DFT results

intermetallic PtAu₂Zn (space group Cmm2, orthorhombic) by HSE06 -> average volume per atom 16.0 A^3/atom
Al₃Ga₂PAs₄ (space group Imm2, orthorhombic) by r²SCAN -> average volume per atom 22.3 A^3/atom
AuCrS2 (space group R-3m), -1% biaxial strain in the (10-10) plane by PET-OMat-S (machine-learned potential) -> average volume per atom 19.2 A^3/atom; vs expt.: unstrained AuCrS2 (R3m): volume 18.78 Å³/atom (diffraction)
zinc selenide (ZnSe) by r²SCAN -> average volume per atom 22.7 A^3/atom; vs expt.: volume 22.76 Å³/atom (diffraction)
tungsten indium gallium oxide (W₂InGaO₈) (space group Imm2, orthorhombic) by r2SCAN+rVV10 -> average volume per atom 11.2 A^3/atom
SnSi₅C₄Ge₂ (space group P3m1, trigonal) by SevenNet-0 (machine-learned potential) -> average volume per atom 14.4 A^3/atom
intermetallic Zr₂AgIn (space group Cmmm, orthorhombic) by LDA -> average volume per atom 19.7 A^3/atom
indium gallium aluminum nitride (InGaAl₂N₄) (space group I-42m, tetragonal) by PET-OMat-S (machine-learned potential) -> average volume per atom 12.1 A^3/atom
zirconium nickel aluminum antimonide (Zr₂Ni₂AlSb) (space group I-42d, tetragonal) by PET-OMat-S (machine-learned potential) -> average volume per atom 18.4 A^3/atom
AlB2-type ZrB2 (space group P6/mmm) by HSE06 -> average volume per atom 10.2 A^3/atom; vs expt.: volume 10.18 Å³/atom (diffraction)
scandium iron oxide (Sc₃FeO) (space group Pm-3m, cubic), (111) in-plane biaxial strain of -1.5% by r²SCAN -> average volume per atom 16.1 A^3/atom
AgHBrI (space group Pm, monoclinic) by MS0 -> average volume per atom 31.4 A^3/atom
chalcopyrite ZnGeSb2 (space group I-42d) by revPBE0 -> average volume per atom 29.0 A^3/atom
zirconium tantalum carbide (ZrTa₂C₂) (space group Immm, orthorhombic) by SCAN+rVV10 -> average volume per atom 13.8 A^3/atom
indium phosphide (InP) (space group P-6m2, hexagonal) by GFN1-xTB (tight binding) -> average volume per atom 20.8 A^3/atom; vs expt.: InP (F-43m): volume 25.03 Å³/atom (diffraction)
intermetallic NbAu₂ (space group I4/mmm, tetragonal) by PBEsol -> average volume per atom 17.1 A^3/atom; vs expt.: NbAu2 (P6/mmm): volume 16.89 Å³/atom (diffraction)